{"compound": "orthorhombic V₆BaO₁₆", "space_group": "Amm2", "method": "PBE+U", "maximum local spin moment [μ_B]": 0.000}
{"compound": "trigonal Gd₃LaO₆", "space_group": "P3m1", "method": "HSEsol", "maximum local spin moment [μ_B]": 6.869}
{"compound": "orthorhombic TiMnKF₇", "space_group": "Cmcm", "method": "PBE+U", "maximum local spin moment [μ_B]": 4.670}
{"compound": "orthorhombic NiMnF₄", "space_group": "Cmmm", "system": "in the FeNiF₄ lattice", "method": "LDA+U", "maximum local spin moment [μ_B]": 4.665}
{"compound": "monoclinic MnCl₂", "space_group": "C2/m", "method": "LDA+U", "maximum local spin moment [μ_B]": 4.567}
{"compound": "rhombohedral MgB₂CrO₆", "space_group": "R3̄", "method": "r2SCAN", "maximum local spin moment [μ_B]": 2.230}
{"compound": "Mg3FeSi2O8", "space_group": "Pmc21", "system": "+2.25% uniaxial strain along [010]", "method": "r2SCAN", "maximum local spin moment [μ_B]": 3.658, "E(ε) − E(0) [meV per atom]": 4.263, "longitudinal stress in uniaxial tension (+) or compression (−) [GPa]": 6.080}
{"compound": "Mn3WO6", "space_group": "P-1", "method": "PBE+U", "maximum local spin moment [μ_B]": 4.610, "observed": "Mn3WO6 (Ni3TeO6-type, R3): ordered moment 4.2 μB (for Mn, 5 K, neutron powder diffraction)"}
{"compound": "Fe2Co2Pd", "space_group": "R3m", "method": "r2SCAN", "maximum local spin moment [μ_B]": 3.047}
{"compound": "trigonal ReMo₂ZrS₈", "space_group": "P3m1", "method": "PBE+D3(BJ)", "maximum local spin moment [μ_B]": 0.338}
{"compound": "cubic Ga₁₂Mn₄Sr", "space_group": "Im3̄m", "method": "PBE", "maximum local spin moment [μ_B]": 1.080}
{"compound": "MgMnO3", "space_group": "Pm-3m", "method": "r2SCAN", "maximum local spin moment [μ_B]": 2.657, "observed": "MgMnO3 (R-3): ordered moment 2.527 μB (for Mn, 3 K, powder neutron diffraction)"}